HSE06 run on Au3Lu5K2O10 (R3m) finished: calculated lowest direct bandgap = 3.59 eV
r2SCAN run on Al2Os3 (I4/mmm) finished: average volume per atom = 13.6 Å3/atom
r2SCAN+U run on UO2Br2 (C2/m) finished: calculated lowest direct bandgap = 1.82 eV
r2SCAN run on Fe3Na2O6 (P-1) finished: crystal density = 4.06 g/cm3, energy above the lowest-energy combination of other phases = 49 meV per atom, cohesive energy (E_coh) = 4.67 eV/atom
r2SCAN run on LaBa2F7 (P6_3/mmc) finished: formation energy from the elements = -4.26 eV/atom
PBE run on PdMgF6 (R-3) finished: crystal density = 3.89 g/cm3, energy above the lowest-energy combination of other phases = -63 meV per atom, cohesive energy (E_coh) = 3.64 eV/atom; vs observed: density = 4.21 g/cm³ (LiSbF6 type, X-ray)
PBE run on tetragonal perovskite VPbO3 finished: crystal density = 7.02 g/cm3, energy above the lowest-energy combination of other phases = 85 meV per atom, cohesive energy (E_coh) = 5.42 eV/atom
r2SCAN+D4 run on NH3S2Cl2 (P1) finished: average volume per atom = 17.4 Å3/atom
r2SCAN run on MnLiF4 (P2_1/c) finished: largest site-resolved magnetic moment = 3.22 Bohr magnetons, magnetization = 0.00 T, ferromagnetic stabilization energy relative to the lowest competing magnetic order = -1 meV per magnetic atom
r2SCAN run on Ga2Ru3Ge3 (P-4n2) finished: average volume per atom = 14.8 Å3/atom
PBE run on FeLa2LiO6 (R-3) finished: net magnetization = 0.00 μB/atom
r2SCAN run on UCaO4 (Cmmm), non-spin-polarized finished: calculated energy band gap = 2.12 eV
r2SCAN run on Nb3Ta2B4N3 (P-6m2) finished: net magnetization = 0.00 μB/atom
r2SCAN+U run on VAlMnO4 (Imma) finished: largest site-resolved magnetic moment = 4.02 Bohr magnetons, magnetization = 0.00 T, ferromagnetic stabilization energy relative to the lowest competing magnetic order = -22.8 meV per magnetic atom
HSE06 run on beta-TaLi3O4 (C2/c) finished: calculated energy band gap = 6.30 eV; vs observed: smallest direct gap = 4.85 eV (diffuse reflectance)
HSE06 run on Hg2TeI2 (Cc) finished: average volume per atom = 41.7 Å3/atom